DFT results

Q: What does r2SCAN give for ordered Mo0.75W0.25O3 (Cm, monoclinic) (remark: doubtful: it includes the strain energy of another functional's geometry)?
A: The ΔHf is -2.12 eV/atom.

Task: estimate the PET-OMat-S (machine-learned potential) result for MnPt3Ni12 (P4/mmm, tetragonal).
Answer: bulk modulus 194 GPa

Task: estimate the HSE06 result for Be2Zn3S5 (R3m, rhombohedral) (+1.2% strain applied along the [0001] axis).
Answer: atomic volume 17.7 Å³/atom

Q: What does SevenNet-l3i5 (machine-learned potential) give for Sr3Pd3Ga2Sn (Ima2, orthorhombic)?
A: The ΔHf is -0.66 eV/atom.

Task: estimate the PBEsol result for VWGe (P4/nmm, tetragonal).
Answer: ΔHf -0.01 eV/atom

Task: estimate the PBEsol result for CuAg2Sn4 (C2/m, monoclinic).
Answer: frequency of the lowest Γ-point optical mode (negative values denote imaginary frequencies) 52.21 cm-1

Q: What does EAM (force field) give for Ag8Co (I4/mmm) (remark: not the ground state)?
A: The atomic volume is 16.4 Å³/atom.

Q: What does r2SCAN+D4 give for C15H7Cl2N4O2 (P21/c, monoclinic) (0.5 GPa)?
A: The hole effective mass (harmonic mean over directions) is 1.075 m0.

Task: estimate the HSE06 result for MnPd8 (I4/mmm, tetragonal) (-0.5% (110) biaxial strain).
Answer: atomic volume 14.9 Å³/atom

Task: estimate the HSE06 result for ordered Sn0.5Ge0.5Se2 (C2/m, monoclinic).
Answer: calculated Eg^dir 0.711 eV and optical transition energy (median) 4.936 eV

Task: estimate the rSCAN result for SrVO2H (P4/mmm, tetragonal).
Answer: magnetization M 0.00 Bohr magnetons per atom

Task: estimate the rev-vdW-DF2 result for 2H-PbI2 (P-3m1, trigonal) (remark: without LO-TO splitting).
Answer: ω_max(Γ) 110 cm-1
Experimentally, PbI2 (P-3m1) has a highest zone-centre phonon of 93.97 cm⁻¹ (film, Raman spectroscopy).

Task: estimate the MACE-MPA-0 (machine-learned potential) result for ordered PtSi0.25Ge0.75 (Pm, monoclinic) (+2% (100) biaxial strain).
Answer: atomic volume 16.7 Å³/atom

Task: estimate the PBEsol+D3(BJ) result for CaMgCu2P2 (P-3m1).
Answer: calculated bandgap energy 0.00 eV

Q: What does LDA give for Sr2ZrTiO6 (P4/mmm) (on the lattice of Ba2ZrTiO6)?
A: The calculated Eg^dir is 2.015 eV.

Task: estimate the r2SCAN result for ordered SrZr0.5Ti0.5N2 (P4mm, tetragonal).
Answer: hole effective mass (harmonic mean over directions) 0.571 m0